DFT results

- GaAlSb2 [P3m1], (11-20) surface, 8.7 Å film: HSE06@PBE calculated E_gap 1.44 eV
- SnGe5Si2 [R3m], neutral Ge vacancy (site 2 of 5), 32-atom cell: PBE mean outward displacement of first-shell atoms from the defect site -0.599 Å, largest host-atom relaxation distance 2.111 Å
- SnAgAu2 [#187]: PBEsol (remark: without LO-TO splitting) highest Γ-point phonon frequency 166 cm^-1
- ordered Sn0.5Ge0.5O2 [#31], neutral germanium vacancy (VGe), supercell of 24 atoms: PBE mean outward displacement of first-shell atoms from the defect site 0.141 Å, largest host-atom relaxation distance 0.336 Å
- 4H-ZnS [P63mc], (11-20) surface, 9.6 Å film: PBE mean nearest-neighbour (NN) spacing 2.307 Å, geometric slab thickness excluding atomic radii 7.984 Å, min. internuclear distance 2.261 Å
- AlCo [#12]: PBEsol density of states within about 0.4 eV of the Fermi energy 0.771 states/eV per atom, spin polarisation near the Fermi level -19.12 %, maximum atom-resolved spin moment 0.480 μB
- rock salt YS, (001) facet, slab thickness = 8.3 Å: LDA (VWN) (remark: doubtful: it includes the strain energy of another functional's geometry) E_surf 0.80 J m-2
- NbZrC2 [#166], (11-20) facet, slab thickness = 9.6 Å: PBEsol calculated E_gap 0.00 eV
- ordered MoS0.5Se1.5 [#31], arsenic substitutional on selenium (AsSe) (site 1 of 3), 1 of 12 replaced: PBE+D3(BJ) a 3.253 Å, cell parameter along the b axis 5.632 Å, unit-cell parameter c 12.33 Å, average distance from the impurity site to the 3 nearest atoms 2.523 Å, relative variation of the volume per atom -1.283 %
- 4H(b)-TaSe2, atomically thin sheet, 4-layer-thick film: LDA (remark: doubtful) work function Φ 5.68 eV
- ordered LiCl0.6Br0.4 [#166], (11-20) facet, slab thickness = 3.6 Å: LDA calculated lowest direct bandgap 4.660 eV
- MgInAlO4 [R3m], neutral In-on-Mg antisite, 28-atom cell, from the pure elements: PBEsol defect formation energy 4.30 eV
- niggliite (SnPt), (11-20) facet, slab thickness = 4.1 Å: revPBE (remark: doubtful: it includes the strain energy of another functional's geometry) E_surf 0.72 J m-2
- Na2FBr [#166], neutral sodium vacancy (VNa), supercell of 52 atoms: PBEsol mean outward displacement of first-shell atoms from the defect site 0.314 Å, largest host-atom relaxation distance 0.328 Å
- Bi2Te2S [#160], atomically thin sheet, number of layers: 1: LDA cleaving energy 0.38 J m-2
- Cd4CsAs3 [#166]: r2SCAN volume per atom 28.3 Å3/atom; vs measured: Cd4CsAs3 (P4/mmm): volume 27.29 Å³/atom (200 K, diffraction)